Mg2 Pd1 Pt1 in C2/m, #12 / DFT (PBE) / computed bandgap 0.00 eV
SnGeO4 in Cmmm / HSE06@PBE / computed bandgap 2.76 eV
ZrTi3O8 in C2/m / HSE06 hybrid DFT / computed bandgap 3.35 eV
w-BN (10-10) surface, 11.0 Å thick film / HSEsol / computed bandgap 5.21 eV; vs lab value: bulk BN (phase not stated): band gap = 6.0 eV (indirect)
S7 Sb8 Se4 Te1 in Pm, #6 / HSE06@PBE / computed bandgap 1.19 eV
Al1 Ga1 O3 (11-20) surface in R3c, #161, 9.9 Å thick film / HSE06@PBE / computed bandgap 3.79 eV; vs lab value: Al1 Ga1 O3 (alloy, R-3c): band gap = 6.45 eV (film, XPS energy-loss onset)
N1 Zr2 in P42/mnm, #136 / WC / computed bandgap 0.00 eV
Ba2 O6 Sn1 Ti1 in P4mm, #99 / RPBE / computed bandgap 2.89 eV
Bi1 Na1 S1 Se1 in I41md, #109 / HSE06@PBE (remark: doubtful: the k-points may have missed a band edge, or a crossing of bands) / computed bandgap 0.93 eV
Ge1 O8 Si2 Sn1 in Pm, #6 / DFT (PBEsol) / computed bandgap 2.28 eV
Cl2 K1 Rb1 in R-3m, #166 / PBE0@PBE / computed bandgap 7.21 eV
N2 O1 Si2 in Cmc21, #36 / PBE0@PBE / computed bandgap 7.26 eV
N2 Nb1 Ta1, (010)-oriented film, thickness: approx. 12 Å, indexing: ordered cell / DFT (PBE) / computed bandgap 0.00 eV
Pb5Ge3Se8, sheet / HSE06@PBE / computed bandgap 1.61 eV
PtNiAl2 in Pmmm / DFT (PBE) / computed bandgap 0.00 eV
antifluorite Mg2Ge (111) surface in Fm-3m, #225, 3.7 Å thick film / HSE06@PBE / computed bandgap 1.22 eV; vs lab value: bulk Mg2Ge (Fm-3m): band gap = 0.54 eV (polycrystal)